{"compound": "AlGa₂InSb₄", "space_group": "R3m, no. 160", "system": "ε_biax = +3% in the (0001) plane", "method": "DFT (r2SCAN)", "lattice constant a [Å]": 4.552, "lattice constant c [Å]": 42.78, "density [g/cm³]": 4.986, "mean distance to the nearest neighbour [Å]": 2.697, "shortest distance from Al to its first shell of neighbours [Å]": 2.670, "longest distance from Al to its first shell of neighbours [Å]": 2.749}
{"compound": "FePt2Cu", "space_group": "Pmmm", "expt.": "FePt2Cu (tulameenite, P4/mmm): density = 14.9 g/cm³", "method": "DFT (PBEsol)", "lattice constant a [Å]": 3.574, "lattice constant b [Å]": 3.873, "lattice constant c [Å]": 3.896, "density [g/cm³]": 15.69, "mean distance to the nearest neighbour [Å]": 2.635, "shortest distance from Fe to its first shell of neighbours [Å]": 2.635}
{"compound": "zinc-blende NbN", "space_group": "F-43m", "method": "WC", "remark": "doubtful: it includes the strain energy of another functional's geometry", "energy relative to the rocksalt structure [meV/atom]": 325.1}
{"compound": "CuSr₂O₃", "space_group": "Immm, no. 71", "system": "ε_biax = -0.8% in the (001) plane", "expt.": "unstrained CuSr2O3 (Immm): volume = 14.54 Å³/atom (diffraction)", "method": "PET-OMat-S (machine-learned potential)", "volume [Å³/atom]": 15}